HSE06+D3 predicts that MoSeS (P-6m2) has a theoretical energy gap of 0.99 eV. Experimentally, MoSeS (P3m1) has an optical gap of 1.78 eV (film, 1 layer, 0 K, photoluminescence of the neutral exciton).

r2SCAN+rVV10 gives SbB4As3O16 (P-4) a theoretical density of 3.87 g/cm³ and a cohesion energy of 5.28 eV per atom.

r2SCAN predicts that Cd3Si8C8 (P3m1) (wavelength: 633, thickness: 10) has a CIE b* of 42, a CIE 1976 a,b chroma of 43, a planar-surface αs of 46 %, a light transmittance τv of a layer of thickness 10 nm under daylight illumination of 59 %, a width of the photon-energy range with indefinite permittivity of 0.35 eV and a reflectance contrast between polarisations at 633 nm of 15 points.

r2SCAN+rVV10 gives SnI2 (Pnma) a theoretical density of 4.97 g/cm³, a ΔE vs. competing phases of 18 meV/atom and a cohesion energy of 2.63 eV per atom. In the lab, SnI2 (C2/m) shows a cohesive energy of 168 kcal/mol (298 K). In the lab, SnI2 (monoclinic, C2/m) shows a density of 5.28 g/cm³.

r2SCAN predicts that Li5H4F (R3m) has a formation energy per atom of -0.97 eV per atom.

r2SCAN predicts that MoCd2MgO6 (R3) has a magnetic moment per atom of 0.00 Bohr magnetons per atom.

vdW-DF3-opt2 predicts that MoInS2 (P-6m2) has a formation energy per atom of -0.68 eV per atom.

r2SCAN+rVV10 predicts that Sb3S4Cl (C2/m) (remark: without LO-TO splitting) has a highest optical phonon frequency at Γ of 297 cm^-1.